First-principles data

When hafnium tungsten titanium silicide (HfWTi2Si4) (space group No. 25) is calculated with DFT (r2SCAN), the volume is 15.6 Å³ per atom.
When scandium rhodium boride (ScRh3B2) (space group No. 191) is calculated with SOGGA, the density of states within about 0.2 eV of the Fermi level is 0.432 states/eV per atom.
We ran PET-MAD-S 1.6 (machine-learned potential) on Cd2ZnSeTe2 (space group No. 119) (constrained to the Hg2ZnSeTe2 lattice) (remark: without LO-TO splitting) and found that its highest zone-center phonon is 186 cm⁻¹.
We ran PET-OMat-S (machine-learned potential) on Ag2CdGeS2Se2 (space group No. 42) and found that its bulk modulus is 49 GPa.
When intermetallic Ti6AuPd (space group No. 200) is calculated with DFT (PBEsol), the Poisson's ratio (Hill average) is 0.321, the longitudinal speed of sound in a polycrystal is 5.487 km/s, the transverse speed of sound in a polycrystal is 2.819 km/s and the elastic Debye temperature is 374.5 K.
In the lab, GaAl2N3 (alloy, P63mc) shows a band gap of 4.87 eV (film, optical transmittance and reflectance). We ran DSH on gallium aluminum nitride (GaAl2N3) (space group No. 164) (at 6 GPa) and found that its calculated smallest direct gap is 6.409 eV.
We ran DD-RSH-CAM on ordered Sc0.5Al0.5N (space group No. 59) and found that its calculated smallest direct gap is 2.303 eV.
We ran DFT (PBEsol) on intermetallic Au2AgZn (space group No. 123) (at 3 GPa) and found that its density of states within about 0.2 eV of the Fermi level is 0.270 states/eV per atom and its mean Fermi velocity is 10.51 10⁵ m/s.
We ran r²SCAN+D3(BJ) on LiNbO3-type ZnGeO3 (+1.8% shear deformation between [1-100] and [11-20]) and found that its mean electronic relative permittivity is 4.294 and its long-wavelength refractive index (mean over directions) is 2.072.
We ran GAM on intermetallic Zr6WPt (space group No. 139) and found that its density of states within about 0.2 eV of the Fermi level is 1.285 states/eV per atom.
When yttrium aluminum fluoride (YAlF6) (space group No. 225) is calculated with DFT (r2SCAN), the density is 3.039 g/cm³, the mean distance to the nearest neighbour is 1.850 Å, the lattice constant a is 7.950 Å and the mean distance from the Al site to its 6 nearest neighbours is 1.805 Å.
We ran DFT (PBEsol) on intermetallic Pt5Al (space group No. 189) and found that its elastic constant C33 is 358.6 GPa, its elastic constant C44 is 50.57 GPa, its Poisson's ratio (Hill average) is 0.391, its longitudinal speed of sound in a polycrystal is 4.261 km/s, its transverse speed of sound in a polycrystal is 1.802 km/s and its elastic Debye temperature is 246.8 K.